Simulation summary

When BaSr$_3$Ti$_4$O$_{12}$(110) surface (I4mm, No. 107) (a half-occupied layer of O termination above Sr$_2$Ti$_2$O$_2$ and, on the other side, a half-occupied layer of O termination above BaSrTi$_2$O$_2$) is calculated with DFT (r2SCAN), the mean E$_{surf}$ is 1.28 J/m² and the mean surface stress (f$_{xx}$ + f$_{yy}$)/2 (tension positive) is 0.6 N/m.

We ran r2SCAN with HSE06 band edges on the Sn$_\text{Bi}$ defect in Bi$_2$GeO$_5$ (Cmc2$_1$, No. 36) and found that its 0–0 transition energy for hole capture starting from charge state -1 is 2.21 eV, its d$_{FC}$ (hole capture, initial charge state -1) is 1.11 eV, its mean phonon energy ħω for hole capture at q = -1 is 42 meV, its S (Huang–Rhys, lower bound) for h⁺ capture at q = -1 is 26.5, its crossing-point barrier for nonradiative multiphonon hole capture by the center in charge state -1 is 0.27 eV and its luminescence band maximum for radiative capture of a hole by the defect with charge -1 is 1.10 eV.

When the V$_\text{Ga}$ defect in luzonite-type In$_{0.25}$Ga$_{0.75}$As (in the growth that favours it most) is calculated with r2SCAN+rVV10 with HSE06 band edges, the charge-state +3 formation energy (E$_F$ at the VB maximum) is 2.51 eV, the charge-state +2 formation energy (E$_F$ at the VB maximum) is 2.56 eV, the charge-state +1 formation energy (E$_F$ at the VB maximum) is 2.19 eV, the charge-state 0 formation energy (E$_F$ at the VB maximum) is 2.83 eV, the charge-state -1 formation energy (E$_F$ at the VB maximum) is 3.11 eV and the charge-state -2 formation energy (E$_F$ at the VB maximum) is 3.59 eV.

When Sc$_4$GeAs$_2$Se(001) surface (P2/m, No. 10) (a half-occupied layer of AsSe termination above 2 Sc) is calculated with DFT (r2SCAN), the outward relaxation of surface Se atoms relative to the slab center is -0.03 Å and the outward relaxation of surface As atoms relative to the slab center is -0.07 Å.

When N on Te's site in TlLuTe2 (R-3m) is calculated with hybrid DFT (HSE06), the acceptor ionization energy (1-/0) is 0.00 eV and the acceptor level (1-/0) below E$_c$ is 0.96 eV.

When the Pb$_\text{Bi}$ defect in BiInSe$_3$ (R3m, No. 160) is calculated with r2SCAN+rVV10 with HSE06 band edges, the acceptor ionization energy (1-/0) is 0.01 eV and the acceptor level (1-/0) below E$_c$ is 1.21 eV.

We ran hybrid DFT (HSE06) on ordered Mg$_{0.2}$Zn$_{0.8}$O(11-20) surface (P3m1, No. 156) (MgZn$_4$O$_5$ termination above MgZn$_4$O$_5$, from the bulk band edges) and found that its E$_{vac}$ − E$_{VBM}$ is 6.72 eV.

When the V$_\text{B}$ defect in KB$_{21}$H$_{18}$ (C2, No. 5) (site 4c at 0.24 0.19 0.37) is calculated with r2SCAN with HSE06 band edges, the donor level (0/1+) above E$_v$ is 1.01 eV, the donor ionization energy (0/1+) is 4.42 eV, the acceptor ionization energy (1-/0) is 2.81 eV and the acceptor level (1-/0) below E$_c$ is 2.62 eV.

When SnAs (C2/m) is calculated with r2SCAN+rVV10, the E$_{exfol}$ is 22.3 meV Å⁻², the energy of exfoliation is 91 meV per atom and the ionisation energy of the monolayer is 5.37 eV.

We ran DFT (r2SCAN) on stannite Cu$_2$MnSnSe$_4$ and found that its distance between the nearest copper and selenium atoms is 2.42 Å, its distance between the nearest manganese and selenium atoms is 2.54 Å and its distance between the nearest tin and selenium atoms is 2.58 Å.

We ran r2SCAN+rVV10 on ordered GeTe$_{0.8}$Se$_{0.2}$(11-1) surface (C2/m, No. 12) (a half-occupied layer of Ge termination above Te, from the bulk band edges) and found that its electron affinity is 4.17 eV.

When the Cr$_\text{Ga}$ defect in RbGaCr$_2$O$_8$ (C2/m, No. 12) is calculated with hybrid DFT (HSE06) (remark: further charges may be stable), the donor level (0/1+) above E$_v$ is 1.08 eV, the donor ionization energy (0/1+) is 2.68 eV, the acceptor ionization energy (1-/0) is 3.74 eV and the acceptor level (1-/0) below E$_c$ is 0.02 eV.

When the N$_\text{Te}$ defect in AgAlTeSe (I2$_1$2$_1$2$_1$, No. 24) is calculated with hybrid DFT (HSE06), the acceptor ionization energy (1-/0) is 0.10 eV and the acceptor level (1-/0) below E$_c$ is 1.97 eV.

We ran DFT (r2SCAN) on Ba$_3$Bi$_2$(PO$_4$)$_4$(20-1) surface (C2/c, No. 15) (BiO termination above 3 O, from the bulk band edges) and found that its E$_{vac}$ − E$_{VBM}$ is 6.76 eV.

We ran hybrid DFT (HSE06) on a statistically disordered mixed crystal of Sb$_2$S$_{1.5}$Se$_{1.5}$ (Pnma, No. 62) and found that its calculated band gap is 1.61 eV. In experiments on Sb2S1.5Se1.5 (alloy, Pnma), the band gap is 1.33 eV (nanostructure, optical absorption).

We ran r2SCAN+rVV10 with HSE06 band edges on the O$_\text{Se}$ defect in Ge$_4$Se$_9$ (Pca2$_1$, No. 29) (site 4a at 0.15 0.3 0.09, in the growth that favours it most) (remark: further charges may be stable) and found that its defect formation enthalpy with the Fermi energy at midgap is 0.64 eV.

We ran hybrid DFT (HSE06) on interstitial O in NdOCl (P4/nmm) (remark: 4f levels left out) and found that its transition level (0/2+) above E$_v$ is 0.57 eV, its transition level (0/2+) below E$_c$ is 5.49 eV, its acceptor ionization energy (1-/0) is 3.26 eV, its acceptor level (1-/0) below E$_c$ is 2.80 eV, its double acceptor level (2-/1-) above E$_v$ is 3.28 eV and its double acceptor level (2-/1-) below E$_c$ is 2.78 eV.

When Mo6SbS8 (R-3) is calculated with DFT (r2SCAN), the cell volume per atom is 18.5 Å³ per atom.

When the Y$_\text{Ce}$ defect in CeHf$_3$O$_8$ (P-1, No. 2) is calculated with r2SCAN with HSE06 band edges, the acceptor ionization energy (1-/0) is 0.94 eV and the acceptor level (1-/0) below E$_c$ is 2.99 eV.

We ran r2SCAN with HSE06 band edges on the O$_\text{N}$ defect in SiN$_2$ (Pa-3, No. 205) (in equilibrium with the phases into which the crystal would decompose) and found that its defect formation enthalpy with the Fermi energy at midgap is 1.47 eV.

When Sc$_4$Ir$_3$Zn(10-11) surface (R-3m, No. 166) (a half-occupied layer of Zn termination above Sc) is calculated with DFT (r2SCAN), the mean of the two principal surface stresses (tension positive) is 1.0 N/m.

We ran r2SCAN+rVV10 with HSE06 band edges on the V$_\text{Te}$ defect in Ga$_2$TeS$_2$ (I4$_1$md, No. 109) (remark: further charges may be stable) and found that its 0–0 transition energy for hole capture starting from charge state -1 is 1.71 eV, its d$_{FC}$ (hole capture, initial charge state -1) is 0.50 eV, its mean phonon energy ħω for hole capture at q = -1 is 26 meV, its S (Huang–Rhys, lower bound) for h⁺ capture at q = -1 is 19.4, its crossing-point barrier for nonradiative multiphonon hole capture by the center in charge state -1 is 0.74 eV and its luminescence band maximum for radiative capture of a hole by the defect with charge -1 is 1.21 eV.

We ran r2SCAN with HSE06 band edges on the Si$_\text{N}$ defect in beta-Li$_3$BN$_2$ (site 4e at 0.49 0.2 0.13, in the growth that favours it most) (remark: further charges may be stable) and found that its defect formation enthalpy with the Fermi energy at midgap is 3.42 eV.

We ran DFT (r2SCAN) on U$_3$Si$_2$C$_2$(101) surface (I4/mmm, No. 139) (a half-occupied layer of U termination above U and C) and found that its surface energy γ is 1.99 J/m².

We ran r2SCAN with HSE06 band edges on the Li$_\text{i}$ defect in R-Nb$_2$O$_5$ (in the growth that favours it most) and found that its charge-state +1 formation energy (E$_F$ at the VB maximum) is -2.56 eV and its charge-state 0 formation energy (E$_F$ at the VB maximum) is 1.15 eV.

When the Zn$_\text{Ga}$–Al$_\text{Ga}$ center in β-Ga$_2$O$_3$ (C2/m, No. 12) is calculated with hybrid DFT (HSE06) (remark: shallow levels aren't counted), the q$_{max}$ (most positive stable charge) is 1 e and the lowest stable charge state is -1 e.

We ran DFT (r2SCAN) on a single silicon impurity atom in ZrSnTe (P4/nmm, No. 129) (remark: it replaces Sn) and found that its enthalpy of solution at saturation is 0.42 eV and its volume change ΔV is -10.6 Å³ per solute atom.

We ran DFT (r2SCAN) on the W$_\text{Hf}$–Al$_\text{Hf}$ center in ordered Hf$_{0.5}$Zr$_{0.5}$O$_2$ (Pc, No. 7) (an ordered alloy) (remark: some electrons of Al_Hf–W_Hf(-4) may be the host's own; Al_Hf–W_Hf(-4) may not be converged; some electrons of Al_Hf–W_Hf(-5) may be the host's own; Al_Hf–W_Hf(-5) may not be converged) and found that its transition level (5-/4-) above E$_v$ is 4.51 eV.

When a statistically disordered mixed crystal of Ca$_x$Sr$_{1-x}$MoO$_4$ (x = 0.35) (I4$_1$/a, No. 88) is calculated with DFT (r2SCAN), the ΔH$_f$ is -2.76 eV per atom.

We ran hybrid DFT (HSE06) on the V$_\text{Sc}$–Al$_\text{Sc}$ center in cubic Sc$_2$O$_3$ (Ia-3, No. 206) (remark: the host may rearrange around Al_Sc–v_Sc(+2); the host may rearrange around v_Sc(+2); a lower state of v_Sc(+2) may be missing) and found that its binding energy E$_b$ for Al$_\text{Sc}^{0}$ + V$_\text{Sc}^{2+}$ ⇌ (Al$_\text{Sc}$–V$_\text{Sc}$)$^{2+}$ (energy released on pairing) is 0.60 eV.

We ran hybrid DFT (HSE06) on ZnC$_2$S$_2$O$_6$F$_6$ (R-3, No. 148) and found that its calculated band gap energy E$_g$ of the free-standing monolayer is 8.13 eV.

We ran DD-RSH-CAM on the Si$_\text{Al}$ defect in ordered Ga$_{0.5}$Al$_{0.5}$Sb (I-42d, No. 122) and found that its donor level (0/1+) above E$_v$ is 1.43 eV and its donor ionization energy (0/1+) is 0.03 eV.